DFT results

Compound; Symmetry; observed; Method; Remark; ω_max(Γ) [cm-1]
Ta₄AlC₃ MAX phase; -; highest zone-centre phonon = 685 cm⁻¹ (α, highest Raman-active mode, E1g, Raman spectroscopy); r2SCAN+D4; without LO-TO splitting; 683
3C-SiC; F-43m; highest zone-centre phonon = 797.5 cm⁻¹ (3C (zinc blende), 292 K, FTIR reflectance); PET-OMat, harmonic, on a structure that the potential relaxed and DFT didn't; without LO-TO splitting; 777
Rb2ZrF6; P-3m1; -; rVV10; without LO-TO splitting; 557
tetragonal BiOCl; P4/nmm; -; r2SCAN+D3; without LO-TO splitting; 488
CuFeS2; I-42d; -; BLYP; without LO-TO splitting; 329
Mn3O4; I41/amd; highest zone-centre phonon = 660 cm⁻¹ (tetragonal spinel, single crystal, 300 K, Raman scattering); PET-OMat, harmonic, on a structure that the potential relaxed and DFT didn't; without LO-TO splitting; 603
ZrSiS; P4/nmm; highest zone-centre phonon = 347 cm⁻¹ (tetragonal PbFCl-type, single crystal, 300 K, Raman spectroscopy); vdW-DF-cx; without LO-TO splitting; 355
fluorite-type SrCl2; Fm-3m; -; vdW-DF2; without LO-TO splitting; 179
SrBi2Nb2O9; Cmc21; -; vdW-DF2; without LO-TO splitting; 811
barium hexaferrite (BaFe₁₂O₁₉); -; BaFe12O19 (M-type hexaferrite (magnetoplumbite), P63/mmc): highest zone-centre phonon = 720 cm⁻¹ (film, Raman scattering); DFT-r2SCAN; without LO-TO splitting; 688
Ba₂CuTeO₆; C2/m; -; PBE+D3; without LO-TO splitting; 643
monoclinic MgWO₄; -; "highest zone-centre phonon = 916.8 cm⁻¹ (wolframite, highest Raman-active mode (Ag); infrared modes not listed, Raman spectroscopy)"; PBE0; without LO-TO splitting; 942
strontiofluorite (SrF₂); -; highest zone-centre phonon = 383 cm⁻¹ (fluorite, 300 K); rVV10; without LO-TO splitting; 286
covellite CuS; P63/mmc; CuS (P63/mmc): highest zone-centre phonon = 475 cm⁻¹ (film, Raman spectroscopy); PBEsol, harmonic, on the crystal relaxed again in that; without LO-TO splitting; 448
Mg₃Al₂Si₃O₁₂ garnet; -; -; optB86b-vdW; without LO-TO splitting; 1033
alpha-Bi₂Te₃; -; highest zone-centre phonon = 137.6 cm⁻¹ (4 K, Raman scattering); vdW-DF-cx; without LO-TO splitting; 140
scheelite-type CaMoO₄; -; highest zone-centre phonon = 880 cm⁻¹ (scheelite, powder, Raman); PBEsol, harmonic, on the crystal relaxed again in that; without LO-TO splitting; 879
rock salt NaBr; -; NaBr (Fm-3m): highest zone-centre phonon = 135 cm⁻¹ (film, far-infrared transmission); DFT-PBEsol; without LO-TO splitting; 136
wurtzite CdSe; P6₃mc; -; r2SCAN+rVV10, harmonic; without LO-TO splitting; 188
chalcopyrite AgGaTe₂; -; -; vdW-DF3-opt2; without LO-TO splitting; 195
CoSb₃ skutterudite; -; highest zone-centre phonon = 275 cm⁻¹ (skutterudite, infrared-active Fu mode, far-infrared reflection); DFT-r2SCAN; without LO-TO splitting; 268
3R-CuGaO₂; -; highest zone-centre phonon = 729 cm⁻¹ (rhombohedral delafossite, Raman spectroscopy); PBE0; without LO-TO splitting; 732
sellaite (MgF₂); -; highest zone-centre phonon = 511.2 cm⁻¹ (rutile, single crystal, 300 K, Raman spectroscopy); r2SCAN+rVV10; without LO-TO splitting; 524
rock salt YbTe; -; zone-centre TO phonon = 98 cm⁻¹ (IR); revPBE+D3; without LO-TO splitting; 131